Simulation summary

CaPdCuGa2 (I-4m2); hybrid DFT (HSE06); theoretical band-gap energy 0.00 eV
Ni2CuIn4 intermetallic (R-3m); DFT (r2SCAN); elastic constant C33 107.8 GPa; elastic constant C44 32.79 GPa; ν_VRH 0.373; longitudinal sound speed in the polycrystalline material 3.840 km s⁻¹; polycrystalline shear wave velocity 1.726 km s⁻¹; ΘD (elastic) 218.2 K
CO2 (Pbcn); DFT (r2SCAN) (remark: doubtful: it includes the strain energy of another functional's geometry); E − E(P42/mnm) 4.39 meV per atom
ScZr2Rh4Zn intermetallic (R-3m), (11-20) in-plane biaxial strain of +1.5%; DFT (r2SCAN); mean atomic volume 16.5 Å^3/atom
Na2SeS (P63mc), (10-10) in-plane biaxial strain of -1.6%; DFT-PBEsol; average electron effective mass 0.36 mₑ
chromium cobalt germanide CrCo2Ge (Fm-3m), (110) in-plane biaxial strain of -3%; PBEsol+DMFT; theoretical band-gap energy 0.00 eV
hafnium aluminum carbide Hf5AlC2 (P-6m2); DFT (r2SCAN); heat of formation -0.70 eV/atom
Cs2MnF2Br4 (I4/mmm); DFT-PBEsol (remark: doubtful); directional harmonic mean hole mass ⟨1/mh*⟩⁻¹ 0.969 mₑ
HfTi3Si2C6 (P3m1); DFT-PBEsol (remark: doubtful); average electron effective mass 0.72 mₑ
D03-ordered Fe3Al, uniaxial strain ε = -1.2% along [111]; DFT (LDA) (remark: doubtful); spin-orbit-induced magnetic anisotropy energy (positive for an easy axis) 0.007 meV per atom; uniaxial magnetocrystalline anisotropy constant Ku (positive for easy axis) 0.105 MJ/m³; orbital moment m_orb of the most strongly magnetic element 0.017 μB; E_strained − E_unstrained 2.016 meV per atom; uniaxial stress (tension positive) -5.376 GPa [measured: unstrained Fe3Al (D03, Fm-3m): magnetic anisotropy constant -0.019 MJ/m³ (80 K, ordered)]
Li2N2C2SO (Pm); rev-vdW-DF2; mean distance d_avg of the 2 nearest atoms from the Li site 2.028 Å
FeCo4Ga5 intermetallic (P4/mmm); DFT (LDA); total magnetic moment per atom 0.16 μB/atom
silver chromium oxide Ag2CrO2 (P-3m1), parallel spins; DFT-PBEsol; density of states within about 0.4 eV of the Fermi energy 0.422 states/eV per atom; spin polarization near the Fermi level 85.67 %; largest atomic spin magnetic moment 2.551 μB
IrPtAg2Al4 intermetallic (P4mm), uniaxial strain ε = +3% along [100]; WC; density of states within about 0.2 eV of the Fermi energy 0.316 states/eV per atom
PtSe2 (R-3m); vdW-DF2; heat of formation -0.34 eV/atom
silver indium telluride AgInTe2 (Pna21); DFT-PBEsol; heat of formation -0.21 eV/atom [measured: AgInTe2 (I-42d): formation enthalpy -115 kJ/mol (at 298 K, by electromotive force measurements)]